formula; symmetry; case; lab value; method; remark; result
trigonal strontium magnesium nitride SrMg2N2; P-3m1; uniaxially strained by +0.75% along [1-100]; -; r2SCAN; -; "strain-induced change in total energy 0.407 meV per atom; σ_uniaxial (tensile > 0) 1.323 GPa"
trigonal beryllium manganese oxide BeMn2O8; P-3m1; -; -; optB86b-vdW+U; -; CBM effective mass 2.69 m₀
rhombohedral magnesium zinc selenide Mg4ZnSe5; R3m; at 6 GPa; -; HSE06; -; computed band gap 3.39 eV
monoclinic GaOCl; P2_1/m; -; -; HSE06+D3; "doubtful: it relaxed to a cell whose proportions differ from the given one's by over 8%; without LO-TO splitting"; highest Γ-point phonon frequency 696 1/cm
ScAl2CNO; R-3m; +3% uniaxial strain along [11-20]; -; PBEsol; -; "strain-induced change in total energy 9.485 meV per atom; σ_uniaxial (tensile > 0) 9.021 GPa"
tetragonal molybdenum iron silicide MoFe3Si2; P4/mmm; uniaxially strained by -0.8% along [001]; -; LDA; -; mean atomic volume 10.8 Å³ per atom
NaLiCoSnO4; P2/m; -; -; PBEsol; -; ΔEf -1.48 eV/atom
cubic platinum gold arsenide Pt6AuAs; Fm-3m; -; -; HISS; -; computed band gap 0.00 eV
LaSnSbSe6; P312; -; -; r2SCAN; -; ΔEf -0.70 eV/atom
rhombohedral intermetallic Mg3TaRh4; R-3m; -; -; r2SCAN; -; electrical resistivity at 300 K 9.7 micro-ohm cm
tetragonal Cs2ZnCl2Br2; I4/mmm; -; -; HSE06; without LO-TO splitting; highest Γ-point phonon frequency 184 1/cm
monoclinic strontium calcium oxide SrCa4O5; C2/m; (001)-plane biaxial strain: +1.6%; -; rigid-ion Morse (force field); -; "strain-induced change in total energy 4.556 meV per atom; ⟨σ∥⟩ (tension positive) 3.116 GPa"
Mg2SnZn2Te5; Imm2; -; -; r2SCAN; -; ΔEf -0.60 eV/atom
orthorhombic intermetallic Nb5Pb3; Cmmm; -; -; vdW-DF3-opt1; -; mean atomic volume 20.1 Å³ per atom
trigonal intermetallic GaZn5; P-3m1; -; -; HSE12; -; density of states within about 0.2 eV of the Fermi energy 0.238 states/eV per atom
Li2ZnGeS4; I-42m; -; -; r2SCAN+SOC; doubtful; CBM effective mass 0.42 m₀
SnGe; P3m1; -0.75% biaxial strain in the (11-20) plane; -; GFN1-xTB (tight binding); -; "strain-induced change in total energy 0.836 meV per atom; ⟨σ∥⟩ (tension positive) -0.685 GPa"
rhombohedral intermetallic CuZn5; R32; -; -; SevenNet-l3i5 (machine-learned potential); doubtful: it relaxed to a cell whose proportions differ from the given one's by over 8%; compression modulus 81 GPa
rhombohedral Lu2C3N6; R32; (10-10)-plane biaxial strain: +2.25%; unstrained Lu2C3N6 (R32): volume = 15.16 Å³/atom (293 K, diffraction); PET-MAD-S 1.6 (machine-learned potential); -; mean atomic volume 15.4 Å³ per atom
trigonal barium iridium palladium oxide BaIrPdO6; P312; -; -; PBEsol; -; lowest optical phonon frequency at Γ (imaginary shown as negative) 88.25 1/cm
YNbO4; P21/c; -; YNbO4 (C2/c): optical gap = 4.4 eV (at an unstated temperature, from Tauc plots of transmittance, on a single crystal); r2SCAN; -; computed band gap 2.60 eV
monoclinic magnesium tantalum oxide MgTa2O6; C2/m; -; -; HLE16; doubtful; harmonic mean of the directional hole effective masses 3.807 m₀
AuAlSiSe4; I-4; -; -; PET-OMat-S (machine-learned potential); -; ΔEf -0.47 eV/atom
GaAl2P3; P3m1; -1.2% biaxial strain in the (0001) plane; -; HSE06+BSE; -; index of refraction n at a wavelength of 589 nm accounting for electron-hole attraction 3.235